rhombohedral CuAuO2 (R-3m) by PBE -> atomic volume 14.7 Å³/atom
cubic MnPtNi6 (Fm-3m), uniaxial strain ε = -0.75% along [001] by SevenNet-l3i5 (machine-learned potential) -> atomic volume 11.6 Å³/atom
TaW4Ge3Si7 (Cm) by PET-OMat-S (machine-learned potential) -> atomic volume 14.4 Å³/atom
tetragonal Ni6GeSi (P4/mmm), ε_biax = +1% in the (001) plane by PBEsol -> atomic volume 10.8 Å³/atom
AuGaSeTe (R3m), +0.5% biaxial strain in the (0001) plane by SevenNet-0 (machine-learned potential) -> atomic volume 28.9 Å³/atom
hexagonal TaN (tantalum nitride) (P6_3mc) by PET-OMat-S (machine-learned potential) -> atomic volume 13.2 Å³/atom [experimental value: TaN (P6/mmm): volume 11.28 Å³/atom (diffraction)]
orthorhombic Hf2TiTaSi4 (Pmm2) by PBEsol -> atomic volume 15.9 Å³/atom
rhombohedral BaCeO2F2 (R3m), ε_biax = +1% in the (10-10) plane by PBE -> atomic volume 17.1 Å³/atom
hexagonal Ni2Sn (P6_3/mmc) by LDA -> atomic volume 13.0 Å³/atom
trigonal PtS2 (platinum disulfide) (P-3m1), ε_biax = -0.8% in the (0001) plane by PET-MAD-S 1.6+D3(BJ) (machine-learned potential) (remark: doubtful: it relaxed to a cell whose proportions differ from the given one's by over 8%) -> atomic volume 18.4 Å³/atom [experimental value: unstrained PtS2 (P-3m1): volume 18.26 Å³/atom (diffraction)]
rhombohedral AgCuCl2 (R-3m), at a pressure of 16 GPa by PBEsol -> atomic volume 14.9 Å³/atom
monoclinic HfZrSe2Te2 (Pm), uniaxial strain ε = -2.4% along [001] by LDA -> atomic volume 25.5 Å³/atom
monoclinic Ga7AlAs8 (Cm), ε_biax = -2% in the (100) plane by GFN1-xTB (tight binding) -> atomic volume 23.1 Å³/atom
IrCoNiSi6 (I4mm), +3% biaxial strain in the (001) plane by PBE -> atomic volume 14.3 Å³/atom
trigonal ZnS (zinc sulfide) (P3m1) by Stillinger-Weber (force field) -> atomic volume 19.7 Å³/atom [experimental value: ZnS (8-layer polytype, P63mc): volume 19.71 Å³/atom (diffraction)]
trigonal BaSr2Ti3O9 (P-3m1), ε_biax = +1% in the (0001) plane by PBEsol -> atomic volume 12.2 Å³/atom
orthorhombic TaTi2RuSi4 (Pmmm) by PBE -> atomic volume 14.8 Å³/atom
rhombohedral PbSi4C3Ge2 (R3m), at a pressure of 8 GPa by PET-OMat-S (machine-learned potential) -> atomic volume 15.1 Å³/atom
Nb5CN4 (R-3m), at 9 GPa by LDA -> atomic volume 10.3 Å³/atom
tetragonal CaLi2 (I4/mmm) by LDA -> atomic volume 25.5 Å³/atom [experimental value: CaLi2 (Fd-3m): volume 28.94 Å³/atom (diffraction)]
Cu2ZnSnSe4 (I-42m), +0.5% biaxial strain in the (100) plane by r²SCAN -> atomic volume 23.2 Å³/atom [experimental value: unstrained Cu2ZnSnSe4 (I-42m): volume 22.93 Å³/atom (diffraction)]
rhombohedral MnTi2ZrO6 (R3) by PET-OMat-S (machine-learned potential) -> atomic volume 11.5 Å³/atom
hexagonal TaV4WC6 (P-6) by PBEsol -> atomic volume 9.7 Å³/atom
monoclinic CdHg2Zn3O6 (Cm), ε_biax = +1.5% in the (100) plane by PET-OMat-S (machine-learned potential) -> atomic volume 15.1 Å³/atom
Sn2ZnTe3 (P-3m1) by SevenNet-0 (machine-learned potential) -> atomic volume 29.6 Å³/atom
trigonal Fe3Mn6GeSi2 (P-3m1), ε_biax = -0.75% in the (0001) plane by PBEsol -> atomic volume 10.7 Å³/atom
Ge3Si7 (R3m) by PBE -> atomic volume 21.4 Å³/atom
cubic potassium borohydride (F-43m) by PBE -> atomic volume 12.6 Å³/atom [experimental value: KBH4 (P42/nmc): volume 12.01 Å³/atom (diffraction)]
tetragonal Sn2PbSi5 (P-42m) by LDA -> atomic volume 24.5 Å³/atom
alpha′-Ag3In, at a pressure of 10 GPa by CHGNet 0.3.0 (machine-learned potential) -> atomic volume 17.4 Å³/atom [experimental value: Ag3In (Pm-3m) at ambient pressure: volume 17.79 Å³/atom (diffraction)]
hexagonal CsLiTe2 (P6_3/mmc), at a pressure of 1.5 GPa by PBE -> atomic volume 37.7 Å³/atom
rhombohedral PtCu2Al2 (R3m) by PBEsol -> atomic volume 13.7 Å³/atom